{"compound": "SnGeS₂", "space_group": "Pmc2₁", "system": "2D form, 1 ML", "method": "DFT (LDA)", "theoretical band gap [eV]": 1.35}
{"compound": "Sr₂CaMgF₈", "space_group": "I4/mmm", "method": "PBE0", "theoretical band gap [eV]": 9.02}
{"compound": "Cs2O", "system": "(11-20) film, about 8 Å thick, with K for the outermost Cs", "method": "DFT (PBE)", "theoretical band gap [eV]": 0.45}
{"compound": "Al2PAs", "space_group": "R3m", "system": "(11-20) surface, 7.9 Å film", "method": "DFT (PBE)", "theoretical band gap [eV]": 1.28}
{"compound": "CSi₇ (112̄0)", "space_group": "R3m", "system": "film 5.5 angstroms in thickness", "method": "DFT (PBEsol)", "theoretical band gap [eV]": 0.00}
{"compound": "CoAl₂", "system": "(001)-oriented film, ~8 Å thick, outermost Al replaced by Ga", "method": "DFT (PBE)", "theoretical band gap [eV]": 0.00}
{"compound": "δ-Al₃Ni₂ (0001)", "space_group": "P3̄m1", "system": "film 19.6 angstroms in thickness", "method": "WC", "theoretical band gap [eV]": 0.00}
{"compound": "α-SnS", "space_group": "Pnma", "system": "(010) surface, 4.0 Å film", "method": "HSE06@PBE", "theoretical band gap [eV]": 1.84, "measured": "bulk SnS (orthorhombic (GeS-type, Pnma)): band gap 1.09 eV (single crystal, 300 K, optical absorption)"}
{"compound": "MoS2", "system": "sheet", "method": "DFT (PBE)", "theoretical band gap [eV]": 1.88}
{"compound": "NaH (sodium hydride)", "space_group": "Fm3̄m", "method": "PBEsol+D3(BJ)", "theoretical band gap [eV]": 3.72}
{"compound": "Lu₂InSbO₆", "space_group": "R3", "method": "DFT (PBE)", "theoretical band gap [eV]": 2.30}
{"compound": "Cd2Zn2Se3Te", "space_group": "Cm", "system": "(010) surface, 6.3 Å film", "method": "PBE0@PBE", "theoretical band gap [eV]": 3.35}
{"compound": "GeSc2Te4", "space_group": "I-4m2", "system": "(100) surface, 8.7 Å film", "method": "hybrid DFT (HSE06)", "theoretical band gap [eV]": 1.10}
{"compound": "Li5Al4", "space_group": "P-3m1", "method": "DFT (r2SCAN)", "theoretical band gap [eV]": 0.00}
{"compound": "GeSi₃ (1 0 0)", "space_group": "C2/m", "system": "H-passivated thin film, t = 18.9 Å", "method": "hybrid DFT (HSE06)", "theoretical band gap [eV]": 1.38}
{"compound": "TaSTe", "space_group": "R3m", "system": "2D form, 4-layer", "method": "optB86b-vdW", "theoretical band gap [eV]": 0.00}
{"compound": "LaAuGe (112̄0)", "space_group": "P6₃mc", "system": "film 9.0 angstroms in thickness", "method": "WC", "theoretical band gap [eV]": 0.00}
{"compound": "In5GaAs2P4", "space_group": "Pm", "method": "DFT (LDA)", "theoretical band gap [eV]": 0.20}
{"compound": "O₃I", "space_group": "P1̄", "system": "2D form, 2-layer", "method": "PBE0@PBE", "theoretical band gap [eV]": 4.06}
{"compound": "HfPtSi", "space_group": "Pnma", "method": "hybrid DFT (HSE06)", "theoretical band gap [eV]": 0.00}
{"compound": "GeSi5", "space_group": "Imm2", "method": "PBE0@PBE", "theoretical band gap [eV]": 1.69}
{"compound": "CaMg2I6", "space_group": "C2/m", "system": "sheet, 2 layers", "method": "HSE03", "theoretical band gap [eV]": 4.40}
{"compound": "ZnTiAs₂S₈", "space_group": "C2", "system": "2D form, 1 ML", "method": "hybrid DFT (HSE06)", "theoretical band gap [eV]": 1.36}
{"compound": "B₆P₅N", "space_group": "P31m", "method": "DFT (PBE)", "theoretical band gap [eV]": 0.96}
{"compound": "LiSbO₂", "space_group": "P4mm", "method": "PBE0@PBE", "remark": "doubtful: the step to a band edge, which was taken from another method's bands, may not hold here", "theoretical band gap [eV]": 2.53}
{"compound": "SnPb2S3", "space_group": "Immm", "system": "(001) surface, 12.4 Å film", "method": "HSEsol", "theoretical band gap [eV]": 1.05}
{"compound": "3C-SiC", "space_group": "F-43m", "system": "(110) surface, 10.8 Å film, hydrogen-capped", "method": "HSE06@PBE", "theoretical band gap [eV]": 2.75, "measured": "bulk SiC (3C, F-43m): band gap 2.4 eV (300 K)"}
{"compound": "Pb₂SSe", "space_group": "P4mm", "method": "hybrid DFT (HSE06)", "theoretical band gap [eV]": 0.63, "measured": "PbS0.5Se0.5 (alloy, Fm-3m): band gap 0.33 eV (300 K)"}
{"compound": "wurtzite gallium(III) nitride", "space_group": "P6₃mc", "method": "PBE0@PBE", "theoretical band gap [eV]": 3.87, "measured": "band gap 3.45 eV (wurtzite, 298 K)"}
{"compound": "PbTiBr₆", "space_group": "R3", "method": "DFT (LDA)", "theoretical band gap [eV]": 1.36}
{"compound": "InAl₃Ga₂N₆", "space_group": "Cm", "method": "optB86b-vdW", "theoretical band gap [eV]": 2.13}
{"compound": "Th₂Ag (1 0 1)", "space_group": "I4/mcm", "system": "film 11.3 angstroms in thickness", "method": "DFT (PBEsol)", "theoretical band gap [eV]": 0.00, "measured": "bulk Th2Ag (I4/mcm): band gap 0 eV (a metal, no gap)"}